Crystal, Symmetry, System, lab value, Method, Remark, Magnetic moment [μ_B/atom]
Rb2MnF6, Fm-3m, -, -, LDA+U, -, 0.33
VFeN2, P-4m2, -2% uniaxial strain along [100], -, GGA-PBEsol, -, 0.13
Ca3FeGaO6, R-3c, -, -, PBE+U, -, 0.00
Li2CoMn3O8, R3m, +1% biaxial strain in the (0001) plane, -, PBEsol+U, -, 0.43
MnFeAs, P-62m, at 6 GPa, -, GGA-PBEsol, -, 1.39
CrVO3, R3, on the lattice of TiVO3, -, PBE+rVV10L, -, 0.49
cubic double perovskite Ba2CaOsO6, -, at 3 GPa, -, LDA, -, 0.00
Bi2CrFeO6, R3, -, -, r²SCAN, -, 0.00
MnNi, Amm2, +2% uniaxial strain along [010], -, r²SCAN, -, 0.00
NiHfF6, Fm-3m, -, -, r²SCAN, -, 0.25
Cr2SeTe, P4mm, on the lattice of Mn2SeTe, -, rev-vdW-DF2, -, 0.17
MnAs2O6, P-31m, -, -, RPBE, -, 0.56
TiVO3, R3c, -2% biaxial strain in the (10-10) plane, -, GGA-PBE, -, 0.00
Mn2PCl, P3m1, spins alternating (11-20) planes, -, TPSS, -, 0.00
ErNbO4, I-4m2, -, -, GGA-PBEsol, -, 0.50
Sr2CrSnO6, Fm-3m, -, -, r2SCAN+rVV10, -, 0.20
MgNi3Si2O8, P-3m1, -, -, PBE+U, -, 0.00
TiV2NbO8, Cmmm, -0.5% uniaxial strain along [100], -, GGA-PBEsol, -, 0.25
Ni2InVO6, R3, -, -, PBE+U, -, 0.00
BiFeSe3, R3m, -, -, LAK, -, 0.62
L10 NiFe, -, started as P4/mmm, "Fe0.5Ni0.5 (alloy, Fm-3m): saturation moment per atom = 1.69 μB (experimental value quoted from Swartzendruber et al.)", GGA-PBE, -, 1.58
K2NiO2, I4/mmm, "-3.6% biaxial strain in the (001) plane, other dimensions held", -, TASK, -, 0.40
Mn2PBr, R3m, at 2 GPa, -, GGA-PBEsol, not the ground state, 1.69
Ba2LaRuO6, R-3, -, -, r²SCAN, -, 0.30